LiAlS2 [I-42d] / optPBE-vdW / ΔEf: -1.48 eV atom⁻¹
trigonal Sc2CF2 [P-3m1] / WC (remark: doubtful: it includes the strain energy of another functional's geometry) / ΔEf: -2.60 eV atom⁻¹
monoclinic calcium pyroniobate (Ca2Nb2O7) [C2/m] / r2SCAN+D3(BJ) / ΔEf: -3.18 eV atom⁻¹ [experiment: Ca2Nb2O7 (P21): formation enthalpy -3346 kJ/mol, or -3.153 eV/atom (298.15 K)]
rhombohedral Ag2Li2SrP2 (silver lithium strontium phosphide) [R-3m] / revTPSS (remark: doubtful: it includes the strain energy of another functional's geometry) / ΔEf: -0.59 eV atom⁻¹
orthorhombic Cu2Rb2TeSe [Amm2] / r2SCAN+D3(BJ) / ΔEf: -0.70 eV atom⁻¹
monoclinic Sn2Ca4SeO7 [Pm] / MACE-MPA-0 (machine-learned potential) / ΔEf: -2.36 eV atom⁻¹
tetragonal Cu2TlGaSe4 (copper thallium gallium selenide) [I-4] / DFT (r2SCAN) / ΔEf: -0.43 eV atom⁻¹
KSnS3 [P-1] / r2SCAN+D3(BJ)-ATM / ΔEf: -0.89 eV atom⁻¹
monoclinic Al5GaN5As [Cm] / rVV10 / ΔEf: -0.96 eV atom⁻¹
cubic Ta-Os-In compound TaOs2In [Fm-3m] / r2SCAN+rVV10 / ΔEf: -0.15 eV atom⁻¹
tetragonal Ag-Sc-Zr compound AgSc4Zr [P4/mmm] / DFT (r2SCAN) / ΔEf: -0.06 eV atom⁻¹
CdSn2Te2Se [C2] / DFT (r2SCAN) / ΔEf: -0.35 eV atom⁻¹
tetragonal CaGaN (calcium gallium nitride) [P4/nmm] / hybrid DFT (HSE06) (remark: doubtful: it includes the strain energy of another functional's geometry) / ΔEf: -0.69 eV atom⁻¹
AcAgOS [P4/nmm] / MS2 / ΔEf: -2.08 eV atom⁻¹
tetragonal Nb-Mo-Pd compound NbMoPd [P4/nmm] / SCAN (remark: doubtful: it includes the strain energy of another functional's geometry) / ΔEf: -0.22 eV atom⁻¹
monoclinic Ti-Ta-Nb-Cu compound Ti2TaNbCu8 [C2/m] / GAM / ΔEf: 0.09 eV atom⁻¹
rhombohedral Ba-Cu-Zn compound BaCuZn2 [R-3m] / DFT-PBEsol / ΔEf: -0.14 eV atom⁻¹
orthorhombic HfPdSi (hafnium palladium silicide) [Pnma] / SOGGA / ΔEf: -1.08 eV atom⁻¹
rhombohedral Cs4PI [R-3m] / hybrid DFT (HSE06) / ΔEf: -0.70 eV atom⁻¹
cubic Mo-Ir compound Mo3Ir [Pm-3n] / PET-OMAD-S (machine-learned potential) / ΔEf: -0.10 eV atom⁻¹
NbIrAl2 [P4/mmm] / RPA@r2SCAN / ΔEf: -0.67 eV atom⁻¹
orthorhombic RbSr2TaO5 (rubidium strontium tantalum oxide) [Immm] / hybrid DFT (HSE06) / ΔEf: -2.80 eV atom⁻¹
orthorhombic Cd2MgS2Se [Imm2] / r2SCAN+D3(BJ) (remark: doubtful: it includes the strain energy of another functional's geometry) / ΔEf: -1.05 eV atom⁻¹
trigonal TiHfV2N4 (titanium hafnium vanadium nitride) [P3m1] / hybrid DFT (HSE06) / ΔEf: -1.31 eV atom⁻¹
GaAl4As4Sb [I-4m2] / MS-PBEl / ΔEf: -0.42 eV atom⁻¹
NiAg4 [I4/m] / WC / ΔEf: 0.17 eV atom⁻¹
rhombohedral B4PAsSb2 [R3m] / PET-OMat-S+D3(BJ) (machine-learned potential) / ΔEf: 0.18 eV atom⁻¹
trigonal AlSiO3 [P-31m] / DFT (r2SCAN) / ΔEf: -2.94 eV atom⁻¹
tetragonal ZnCaGeS4 [I-4] / DFT (r2SCAN) / ΔEf: -1.14 eV atom⁻¹
Bi2P2Te4I3Br [Cm] / PET-OMat-S+D3(BJ) (machine-learned potential) / ΔEf: -0.30 eV atom⁻¹
orthorhombic Y2ScInN4 (yttrium scandium indium nitride) [Pmmm] / DFT-PBEsol / ΔEf: -1.37 eV atom⁻¹
monoclinic Rb2YScS4 (rubidium yttrium scandium sulfide) [P2/m] / SevenNet-0 (machine-learned potential) / ΔEf: -1.79 eV atom⁻¹